CsH6AsC2Se2 (C2/c) was studied in HSE06, where its calculated widest gap near the Fermi level equals 3.454 eV and its calculated gap between filled and empty levels equals 3.454 eV.
Within LDA, the (010) surface of Sc2CoSi2 (C2/m) (7.8 Å film) (remark: doubtful: it includes the strain energy of another functional's geometry) is found to have a surface energy of 2.39 J/m2.
Within HSE06, an AgW₇(100) slab (Cmmm, no. 65) (4.7 Å film) is found to have a calculated band gap of 0.00 eV.
The (10-10) surface of Cu2Al (P-3m1) (3.6 Å film) was studied in LDA (remark: doubtful: it includes the strain energy of another functional's geometry), where its surface energy equals 1.89 J/m2.
AgCoF4 (Cmmm) was studied in HSE06 (remark: not the ground state), where its largest spin moment on one atom equals 3.241 μB.
Within BEEF-vdW, La3Pt4Zn4 (C2/m) is found to have a density of states within about 0.4 eV of the Fermi level of 0.527 states/eV per atom.
Neutral V_O (site 6 of 6) in AuRbI₄O₁₂ (P1, no. 1) (36-atom cell) was studied in HLE16 (remark: doubtful), where its calculated widest gap near the Fermi level equals 1.415 eV. Experiment gives undoped AuRbI4O12 (C2) a band gap of 2.5 eV.
Within PBEsol, CoBaS₂O₈ (R3̄, no. 148) is found to have a largest spin moment on one atom of 2.588 μB.
Within BEEF-vdW, a SnAg₄Au(110) slab (Amm2, no. 38) (7.7 Å film) (remark: doubtful: the cells may differ in a second way, such as a distortion that only some of them made, so their differences needn't come from the stated change) is found to have a density of states within about 0.2 eV of the Fermi level of 0.345 states/eV per atom.
Within PET-OMAD-S (machine-learned potential), a Nb₂HfB₄(010) slab (Immm, no. 71) (8.3 Å film) is found to have a surface energy of 3.65 J/m2.
Within HSE06, the (11-20) surface of V2S3 (R-3c) (11.2 Å film) is found to have a magnetic moment of 0.80 μB/atom.
A two-dimensional crystal of MoW₄S₆Te₄ (Cm, no. 8) (1 layer) was studied in r2SCAN+D3(BJ), where its cleavage energy equals 0.43 J/m2.